Computed values

Task: estimate the r2SCAN result for Nb2BeB2 [P4/mbm].
Answer: V/N 11.0 A^3/atom

Q: What does r²SCAN+rVV10 give for PbF [R-3m]?
A: The V/N is 19.5 A^3/atom.

Task: estimate the r²SCAN+rVV10 result for BiAuTeSe [Cm].
Answer: V/N 26.3 A^3/atom

Q: What does r²SCAN+rVV10 give for famatinite Cu3SbS4?
A: The V/N is 19.1 A^3/atom.
In experiments on it, the volume is 19.55 Å³/atom (diffraction).

Task: estimate the r2SCAN result for SrBi2NiSe5 [Cmcm].
Answer: V/N 26.3 A^3/atom

Task: estimate the PBEsol result for Sc2MgFeRh2 [P-3m1].
Answer: V/N 15.3 A^3/atom

Q: What does r2SCAN give for Ta2MoN5 [P-1]?
A: The V/N is 12.3 A^3/atom.

Q: What does r²SCAN+U give for MnO2 [Pbcn]?
A: The V/N is 9.1 A^3/atom.
Measurements on MnO2 (P42/mnm) find a volume of 9.24 Å³/atom (diffraction).

Q: What does r2SCAN give for Cu2ZrGeO6 [P1]?
A: The V/N is 11.0 A^3/atom.

Task: estimate the r²SCAN+rVV10 result for Fe2Ga2Te5 [P4].
Answer: V/N 29.5 A^3/atom

Task: estimate the r2SCAN result for Mg2MoCr3C2 [P63/mmc].
Answer: V/N 13.4 A^3/atom

Task: estimate the r2SCAN result for SrZr2O5 [Cmcm].
Answer: V/N 15.6 A^3/atom

Q: What does r²SCAN+rVV10 give for Ga2RuOS2 [P2_1]?
A: The V/N is 17.0 A^3/atom.

Task: estimate the r2SCAN result for Y4B3 [Pmmm].
Answer: V/N 20.1 A^3/atom

Q: What does r2SCAN give for W2SiO6 [Cm]?
A: The V/N is 12.3 A^3/atom.

Task: estimate the r²SCAN+rVV10 result for Si3As5 [R-3m] (NSP calculation).
Answer: V/N 22.8 A^3/atom

Task: estimate the r²SCAN+rVV10 result for Rb5S3F [P4/ncc].
Answer: V/N 29.8 A^3/atom

Task: estimate the r²SCAN+rVV10 result for NaCl-type ThGe.
Answer: V/N 28.0 A^3/atom
Experiment gives ThGe (Fm-3m) a volume of 27.45 Å³/atom (diffraction).

Task: estimate the r2SCAN result for Si3N4 [Imma].
Answer: V/N 8.3 A^3/atom
In experiments on Si3N4 (P63/m), the volume is 10.40 Å³/atom (295 K, diffraction).

Q: What does r²SCAN+rVV10 give for Ti2Se5 [C2/m]?
A: The V/N is 23.0 A^3/atom.

Task: estimate the r2SCAN result for YNiB [Cmce] (no spin).
Answer: V/N 15.2 A^3/atom

Q: What does r2SCAN give for Ba3Zn2O5 [P4/mmm]?
A: The V/N is 17.1 A^3/atom.

Task: estimate the r2SCAN result for MgS [I4cm].
Answer: V/N 25.4 A^3/atom
In the lab, MgS (Fm-3m) shows a volume of 17.61 Å³/atom (diffraction).

Q: What does r²SCAN+rVV10 give for ScInSb2 [P1]?
A: The V/N is 29.6 A^3/atom.